Simulation summary

sodium pyrosilicate (Na6Si2O7) (space group P1) by HSE → calculated Eg^dir 5.04 eV
TlTaK2Po4 (space group I-42m) by HSE → calculated Eg^dir 1.65 eV
natisite-type lithium titanium silicate by GGA-PBE → calculated Eg^dir 3.60 eV
orthorhombic lanthanum ferrite (space group Pnma) by HSE → calculated Eg^dir 3.64 eV, volumetric mass density 6.65 g/cm³; vs experiment: density 6.631 g/cm³ (perovskite, from unit-cell volume)
RbCo2O6Te (space group R3) by HSE → calculated Eg^dir 1.92 eV
Al2CaSe4 (space group Ama2) by HSE → calculated Eg^dir 3.96 eV
Sn2CsBr5 (space group I4/mcm) by HSEsol → calculated Eg^dir 3.24 eV, calculated Eg (with SOC) 2.94 eV, volumetric mass density 4.73 g/cm³, energy above the convex hull of competing phases -15 meV/atom; vs experiment: optical gap 3.3 eV (powder, diffuse reflectance), band gap 3.3 eV (powder, diffuse reflectance)
PtKCsP2 (space group Cmcm) by r2SCANh → calculated Eg^dir 1.88 eV, volumetric mass density 4.99 g/cm³
PON (space group P41) by HSE → calculated Eg^dir 7.24 eV
NaCd3SeI5 (space group Cm) by HSE → calculated Eg^dir 2.94 eV, volumetric mass density 4.26 g/cm³, energy above the convex hull of competing phases 39 meV/atom
InRbCs2Cl6 (space group P1) by r2SCAN+rVV10 → calculated Eg^dir 4.50 eV
Ni3Na2Se4 (space group Immm) by HSE → calculated Eg^dir 1.74 eV
manganese orthoborate (Mn3(BO3)2) (space group R3c) by r2SCAN+U → calculated Eg^dir 3.01 eV
Hg3Cs2Se4 (space group Ibam) by HSE → calculated Eg^dir 2.27 eV; vs experiment: band gap 2.1 eV
elpasolite BiKRb2F6 by GGA-PBE → calculated Eg^dir 4.81 eV
GaAgSiS4 (space group I-4) by HSEsol → calculated Eg^dir 3.87 eV, volumetric mass density 3.80 g/cm³, energy above the convex hull of competing phases 10 meV/atom
CrLa2O6 (space group C2/c) by GGA-PBE → calculated Eg^dir 2.06 eV; vs experiment: band gap 2.39 eV (powder, diffuse reflectance absorption edge)
Ba3P4 (space group Fdd2) by HSE → calculated Eg^dir 1.11 eV
BiIrTi (space group F-43m) by HSE → calculated Eg^dir 1.38 eV
PSBr3 (space group Pnma) by HSE → calculated Eg^dir 3.28 eV
bismuth oxide (Bi2O3) (space group Pnma) by r2SCAN+rVV10 → calculated Eg^dir 2.21 eV; vs experiment: Bi2O3 (β, tetragonal, P-421c): band gap 2.58 eV
Ta2U2Bi2O13 (space group P1) by r²SCAN → calculated Eg^dir 0.76 eV
AlLi3K2Se4 (space group C222) by GGA-PBE → calculated Eg^dir 2.80 eV
RhTeI (space group F-43m) by HSE → calculated Eg^dir 1.55 eV, calculated Eg (with SOC) 1.05 eV
KTlF4 (space group P2/c) by HSE → calculated Eg^dir 4.29 eV
monoclinic hafnium oxide (space group P2_1/c) by r2SCANh → calculated Eg^dir 5.56 eV, volumetric mass density 10.15 g/cm³; vs experiment: smallest direct gap 5.61 eV (monoclinic, powder, 300 K, diffuse reflectance), density 10050 kg/m³ (monoclinic)
BiRaO2Br (space group Cmcm) by HSE → calculated Eg^dir 4.12 eV
NaCaSb (space group F-43m) by HSE → calculated Eg^dir 2.52 eV
Zn3Fr2S4 (space group Ibam) by HSE → calculated Eg^dir 3.53 eV, volumetric mass density 5.27 g/cm³, energy above the convex hull of competing phases -30 meV/atom
RbKNb2O6 (space group Imm2) by HSE → calculated Eg^dir 4.08 eV, volumetric mass density 5.04 g/cm³
BaPb2MgF8 (space group P4/mmm) by HSE → calculated Eg^dir 6.23 eV, volumetric mass density 6.64 g/cm³, energy above the convex hull of competing phases 58 meV/atom
MnBa2IF5 (space group Immm) by HSE → calculated Eg^dir 5.68 eV, volumetric mass density 5.02 g/cm³